Computed values

Q: What does r2SCAN meta-GGA give for Ge-site Ga in cristobalite-type GeO2 (P41212, No. 92) (1 in 8)?
A: The lattice parameter a is 5.029 Å, the cell parameter along the c axis is 7.096 Å, the average nearest-neighbor distance at the 4-coordinate dopant site is 1.826 Å and the ΔV/V (per-atom volumes) is 1.604 %.

Q: What does HSE06 hybrid DFT give for ScBiO4 (P2/c, No. 13)?
A: The lattice parameter a is 4.881 Å, the lattice constant b is 5.790 Å, the cell parameter along the c axis is 5.306 Å, the ρ is 7.043 g cm⁻³, the mean nearest-neighbour (NN) spacing is 2.065 Å and the conventional-cell β is 91.42 °.

Q: What does r2SCAN+rVV10 give for Mo-site Fe (next to 4 Se and 2 Te) in TaMoSe3Te (Pmm2, No. 25) (25% Fe)?
A: The lattice parameter a is 3.427 Å, the lattice constant b is 13.34 Å, the cell parameter along the c axis is 5.912 Å, the average nearest-neighbor distance at the 6-coordinate dopant site is 2.524 Å and the ΔV/V (per-atom volumes) is -0.895 %.

Q: What does r2SCAN meta-GGA give for SrIn5 (P6/mmm, No. 191)?
A: The lattice parameter a is 5.206 Å, the cell parameter along the c axis is 7.092 Å, the ρ is 6.602 g cm⁻³, the mean nearest-neighbour (NN) spacing is 3.161 Å and the separation of the closest pair of atoms is 3.005 Å.

Task: estimate the r2SCAN meta-GGA result for LaSc2Al3 (P4/mmm).
Answer: lattice parameter a 3.502 Å, cell parameter along the c axis 10.69 Å, ρ 3.923 g cm⁻³, mean nearest-neighbour (NN) spacing 2.991 Å and separation of the closest pair of atoms 2.923 Å

Q: What does r2SCAN meta-GGA give for Ga-site Si (site 3 of 4) in Ga7AlSb8 (Amm2, No. 38) (1 in 14)?
A: The lattice parameter a is 8.771 Å, the lattice constant b is 8.765 Å, the cell parameter along the c axis is 12.15 Å, the average nearest-neighbor distance at the 4-coordinate dopant site is 2.642 Å and the ΔV/V (per-atom volumes) is 0.916 %.

Q: What does r2SCAN meta-GGA give for Al-site Ga in antiperovskite Y3AlC (1 in 8)?
A: The lattice parameter a is 4.884 Å, the average nearest-neighbor distance at the 12-coordinate dopant site is 3.444 Å and the ΔV/V (per-atom volumes) is -0.240 %.

Task: estimate the r2SCAN meta-GGA result for Cs2NiCl5 (I4mm, No. 107).
Answer: lattice parameter a 7.303 Å and cell parameter along the c axis 9.964 Å

Task: estimate the DFT (PBEsol) result for Y3Pt8Cu (P1).
Answer: lattice parameter a 5.318 Å, lattice constant b 5.318 Å and cell parameter along the c axis 9.218 Å

Task: estimate the r2SCAN meta-GGA result for Bi2SO6 (C2/c, No. 15).
Answer: lattice parameter a 14.23 Å, lattice constant b 4.230 Å, cell parameter along the c axis 8.191 Å and conventional-cell β 106.7 °

Task: estimate the r2SCAN meta-GGA result for Co substituting for Si (site 3 of 7) in Sn5Si7 (Pmm2) (1 in 14).
Answer: lattice parameter a 4.075 Å, lattice constant b 4.194 Å, cell parameter along the c axis 17.77 Å, average nearest-neighbor distance at the 4-coordinate dopant site 2.366 Å and ΔV/V (per-atom volumes) -1.812 %

Q: What does r2SCAN+D3(BJ) give for paraelectric SbSI?
A: The lattice parameter a is 8.657 Å, the lattice constant b is 4.085 Å and the cell parameter along the c axis is 10.25 Å.
Experiment gives SbSI (Pnma) a = 8.533, b = 4.104, c = 10.142 Å (powder, 300 K, synchrotron XRD, on the paper's own axes).

Task: estimate the DFT (PBEsol) result for a (001)-oriented slab of CoCr2Te4 (about 12 Å thick (on the ordered crystal's own axes)).
Answer: lattice parameter a 3.942 Å, lattice constant b 13.03 Å, mean nearest-neighbour (NN) spacing 2.583 Å and thickness d from the bottommost to the topmost atom 10.83 Å

Q: What does r2SCAN meta-GGA give for Fe-site Ni (site 4 of 5) in Fe5Co3B4 (Cm, No. 8) (1 in 15)?
A: The lattice parameter a is 7.132 Å, the lattice constant b is 4.181 Å, the cell parameter along the c axis is 7.163 Å, the average nearest-neighbor distance at the 15-coordinate dopant site is 2.481 Å and the ΔV/V (per-atom volumes) is -0.247 %.

Q: What does r2SCAN+D3(BJ) give for Ta-site Cu in 2H-TaSe2 (P63/mmc, No. 194) (1 in 8)?
A: The lattice parameter a is 3.436 Å, the cell parameter along the c axis is 13.02 Å, the average nearest-neighbor distance at the 6-coordinate dopant site is 2.619 Å and the ΔV/V (per-atom volumes) is -0.217 %.

Task: estimate the r2SCAN meta-GGA result for Bi-site Sn in Cs2InBiI6 (R-3, No. 148) (1 in 4).
Answer: lattice parameter a 8.871 Å, cell parameter along the c axis 21.44 Å, average nearest-neighbor distance at the 6-coordinate dopant site 3.075 Å and ΔV/V (per-atom volumes) -2.276 %

Task: estimate the r2SCAN meta-GGA result for Pd2Ag7 (P-62m, No. 189).
Answer: lattice parameter a 7.868 Å, cell parameter along the c axis 2.840 Å, ρ 10.56 g cm⁻³, mean nearest-neighbour (NN) spacing 2.773 Å and average distance from Pd to its 11 nearest neighbors 2.835 Å

Task: estimate the r2SCAN meta-GGA result for GaAl6P3As4 (P-1).
Answer: lattice parameter a 3.647 Å, lattice constant b 6.344 Å and cell parameter along the c axis 11.05 Å

Task: estimate the r2SCAN meta-GGA result for CsGaBiH (P3m1, No. 156).
Answer: lattice parameter a 4.564 Å and cell parameter along the c axis 6.676 Å

Task: estimate the r2SCAN meta-GGA result for ScAlO3 (Pm-3m, No. 221).
Answer: lattice parameter a 3.610 Å, ρ 4.231 g cm⁻³, mean nearest-neighbour (NN) spacing 1.955 Å and average distance from Sc to its 12 nearest neighbors 2.553 Å
In the lab, ScAlO3 (perovskite, Pnma) shows a density of 4.28 g/cm³.

Task: estimate the r2SCAN meta-GGA result for S-site Bi (site 8 of 8) in Cd3HgS4 (P1, No. 1) (1 in 16).
Answer: lattice parameter a 4.157 Å, lattice constant b 8.037 Å, cell parameter along the c axis 13.19 Å, average nearest-neighbor distance at the 4-coordinate dopant site 2.812 Å and ΔV/V (per-atom volumes) 2.404 %

Q: What does DFT (PBEsol) give for Pt-site Al (11-fold site) in hexagonal Pt2Si (5.56% Al)?
A: The lattice parameter a is 6.565 Å, the cell parameter along the c axis is 3.484 Å, the average nearest-neighbor distance at the 11-coordinate dopant site is 2.756 Å and the ΔV/V (per-atom volumes) is 0.393 %.

Q: What does r2SCAN+rVV10 give for Ge substituting for Sb (site 3 of 3) in BiSb3Se6 (Cm) (1 in 9)?
A: The lattice parameter a is 6.954 Å, the lattice constant b is 4.042 Å, the cell parameter along the c axis is 19.45 Å, the average nearest-neighbor distance at the 6-coordinate dopant site is 2.825 Å and the ΔV/V (per-atom volumes) is -2.006 %.

Q: What does r2SCAN meta-GGA give for Al-site Sn in InGaAl2P4 (I-42m, No. 121) (1 in 16)?
A: The lattice parameter a is 5.590 Å, the cell parameter along the c axis is 11.14 Å, the average nearest-neighbor distance at the 4-coordinate dopant site is 2.519 Å and the ΔV/V (per-atom volumes) is 0.560 %.